DFT results

Sr6HfO8 [Fm-3m] by DFT-PBEsol -> lattice constant a 10.06 Å
chalcopyrite silver indium ditelluride, In-site Pt (Pt_In), site fraction 1/8 by DFT (r2SCAN) -> lattice constant a 6.501 Å, lattice constant c 12.62 Å, mean distance from the doped site to its 4 nearest neighbours 2.606 Å, change in volume per atom -2.252 %
Ti2TaB6 [P6/mmm], B-site P (P_B), site fraction 1/18 by DFT (r2SCAN) -> lattice constant a 5.347 Å, lattice constant c 3.265 Å, mean distance from the doped site to its 3 nearest neighbours 1.908 Å, change in volume per atom 3.035 %
ScCuGa2 [P4/mmm] by DFT (r2SCAN) -> lattice constant a 3.994 Å, lattice constant c 3.981 Å
BaAg2Zn2 [Fmmm] by DFT (r2SCAN) -> lattice constant a 6.773 Å, lattice constant b 6.804 Å, lattice constant c 10.04 Å, density 6.942 g/cm³, mean distance to the nearest neighbour 2.821 Å, mean distance from Ag to its 4 nearest neighbours 2.681 Å
Ga5AlN5As [Cm] by DFT (r2SCAN) -> lattice constant a 12.22 Å, lattice constant b 3.306 Å, lattice constant c 7.909 Å
cubic indium digermanate, In-site Y (Y_In), site fraction 1/8 by DFT (r2SCAN) -> lattice constant a 9.763 Å, mean distance from the doped site to its 2 nearest neighbours 2.224 Å, change in volume per atom 0.762 %
BaSF [C2/m] by hybrid DFT (HSE06) -> lattice constant a 6.113 Å, lattice constant b 6.213 Å, lattice constant c 7.449 Å, density 4.546 g/cm³, mean distance to the nearest neighbour 2.465 Å, β of the conventional cell 103.3 °; vs experimental value: a = 6.101 Å (single crystal, 293 K, single-crystal X-ray diffraction, on the paper's own axes)